According to HSE06, reidite (ZrSiO4) [I41/a] has a calculated widest gap near the Fermi level of 6.038 eV and a calculated gap between filled and empty levels of 6.038 eV. Measurements on ZrSiO4 (I41/amd) find a band gap of 7.1 eV (estimate from synchrotron-excited luminescence spectra). According to LDA, TiGeO4 (100) [I-4m2] (3.7-Å-thick slab) has an ionization potential of 8.38 eV. According to PBEsol, IrRh (110) [Pmmn] (4.4-Å-thick slab) has a work function of 5.44 eV. At the rev-vdW-DF2 level, SiGe3S4 [C2] shows a formation energy of -0.33 eV per atom. According to PBEsol+DMFT, a neutral Se vacancy (site 1 of 3) in TiPtSe3Te [P3m1] (24-atom cell) has a largest lasting moment of a d shell in the paramagnet of 0.483 μB and a largest instantaneous moment of a d shell of 1.555 μB. According to PBEsol, Ru2CoNi [P-6m2] has a bulk modulus of 288 GPa. According to MACE-MPA-0 (machine-learned potential), the (001) surface of TaNb11 [Immm] (4.9 Å film) has a surface energy of 2.26 J/m². According to BEEF-vdW, the (001) surface of VNbO4 [I41/a] (10.1 Å film) has a calculated band gap of 0.00 eV. According to HSE06, the (11-20) surface of YScCSe [R3m] (5.4 Å film) has a mean distance to the nearest neighbour of 2.331 Å, a distance between the film's outermost nuclei of 4.498 Å and a shortest distance between two atoms of 2.182 Å. At the PET-MAD-S 1.6 (machine-learned potential) level, Ge2CSn3Si2 [Cm] shows a shear modulus (Hill average) of 44.26 GPa, a Young's modulus (Hill average) of 111.3 GPa, a highest zone-centre vibration of the computed cell of 667.4 cm⁻¹, an energy of mixing from Ge3Sn3Si2 and C3Sn3Si2 in the Cm structure of 47.24 meV/atom, a Poisson's ratio (Hill average) of 0.257 and a Vickers hardness (empirical estimate) of 6.683 GPa. According to PBEsol, CaFe2Si2 (101) [I4/mmm] (3.6-Å-thick slab) has a calculated band gap of 0.00 eV. According to optB88-vdW, the (010) surface of Ti2TaMo6 [C2/m] (13.2 Å film) has a work function of 4.40 eV.